First-principles data

HSE06+D3(BJ) predicts that a sheet of OsO2Cl2 [I4/mmm] (1 layer) has a calculated band gap of 0.00 eV.
HSE06 predicts that Re on the Cu site (Re(Cu)) in BaCu2O2 [I41/amd, tetragonal] (12.5% Re) has a lattice constant c of 10.08 Å, a mean distance from the doped site to its 2 nearest neighbours of 1.816 Å and a change in volume per atom of 2.374 %.
Experiment gives Cu2SnS3 (Cc) an ionisation energy of 5.18 eV (powder, photoemission yield spectroscopy). HSEsol predicts that the (100) surface of Cu2SnS3 [Cmc21] (11.4 Å film) has an ionization potential of 5.62 eV.
PBEsol gives Zn on the Al site (Zn(Al)) in CoNi3Al4 [Cmmm, orthorhombic] (4.17% Zn) a density of states within about 0.4 eV of the Fermi level of 0.520 states/eV per atom, a spin polarisation near the Fermi level of -0.99 % and a largest spin moment on one atom of 0.354 μB.
BLYP predicts that W3Si4 [I4/mmm, tetragonal] has a density of states within about 0.2 eV of the Fermi level of 0.186 states/eV per atom.
HSE06 predicts that Cd on the Ti site (Cd(Ti)) (7-fold site) in Ti3B4 [C2/m, monoclinic] (1 in 15) has a density of states within about 0.4 eV of the Fermi level of 0.248 states/eV per atom.
PBEsol gives Sr2PdGa3 [P-6m2, hexagonal] a density of states within about 0.2 eV of the Fermi level of 0.616 states/eV per atom, a shear modulus (Hill average) of 25.41 GPa, a Young's modulus (Hill average) of 65.09 GPa, an elastic constant C11 of 108.3 GPa, an elastic constant C12 of 46.33 GPa and an elastic constant C13 of 33.92 GPa.
HSEsol predicts that Hf on the Ti site (Hf(Ti)) in Ti2NbTa2C5 [R-3m, rhombohedral] (1 in 8) has a density of states within about 0.4 eV of the Fermi level of 0.234 states/eV per atom.
HSE06 predicts that Li2SOH2 [Pmn21, orthorhombic] has an energy of formation of -1.20 eV per atom.
r2SCAN gives Sc5InAl2 [I4/mcm, tetragonal] a density of states within about 0.4 eV of the Fermi level of 0.921 states/eV per atom.
PBEsol gives In on the Sn site (In(Sn)) (site 1 of 6) in Sn3Ge2 [C2, monoclinic] (1 in 18) a density of states within about 0.4 eV of the Fermi level of 0.166 states/eV per atom.
LDA predicts that a neutral H interstitial (H(i)) in In3GaAs4 [R3m, rhombohedral] (48-atom cell, from the pure elements) (remark: doubtful: it includes the strain energy of another functional's geometry) has a defect formation energy of 0.69 eV.
PET-OMat-S (machine-learned potential) predicts that ScZrSnC [P63mc, hexagonal] has a volume of 18.2 Å³ per atom.
r2SCAN+SOC gives Hf4AuZnC2 [P-6m2, hexagonal] a density of states within about 0.2 eV of the Fermi level of 0.531 states/eV per atom.
LDA gives Ca6As3O2 [Fmmm, orthorhombic] a density of states within about 0.4 eV of the Fermi level of 0.526 states/eV per atom.
r2SCAN+D3(BJ)-ATM predicts that Si on the Ga site (Si(Ga)) (4-fold site) in SrRh2Ga2 [Cmme, orthorhombic] (1 in 12) has a substitution energy of -0.29 eV.
AM05 gives Pt on the Ni site (Pt(Ni)) in Sc3NiAu2 [P4/mmm, tetragonal] (1 in 4) a density of states within about 0.4 eV of the Fermi level of 0.822 states/eV per atom.
revTPSS gives CrAlSe3 [P21/m] (remark: doubtful) a mean electron mass of 1.44 electron masses.
PBEsol gives the CaLaCo4P4 (101) surface [P4/mmm, tetragonal] (7.1 Å film) a surface energy of 1.34 J/m².
HSE12 gives Sb on the Nb site (Sb(Nb)) in NbAu2 [P6/mmm, hexagonal] (25% Sb) a density of states within about 0.4 eV of the Fermi level of 0.367 states/eV per atom.
PBEsol predicts that a neutral missing Si atom (v(Si)) (next to 1 C) in GeSiC [Cm, monoclinic] (36-atom cell, from the pure elements) has a defect formation energy of 0.58 eV.
r2SCAN gives Lu on the In site (Lu(In)) in indium niobate (InNbO4) [C2/m, monoclinic] (1 in 6) a substitution energy of -5.18 eV.
HSE06 gives the Ti2Co2NiSi4 (11-20) surface [P-3m1, trigonal] (7.6 Å film) a density of states within about 0.2 eV of the Fermi level of 0.425 states/eV per atom.
rVV10 predicts that a neutral missing Sn atom (v(Sn)) (next to 3 Se) in Sn3Ge5Se5Te3 [Pm, monoclinic] (32-atom cell) has a mean outward shift of the defect site's first shell of neighbours of -0.090 Å and a largest shift of a host atom of 0.294 Å.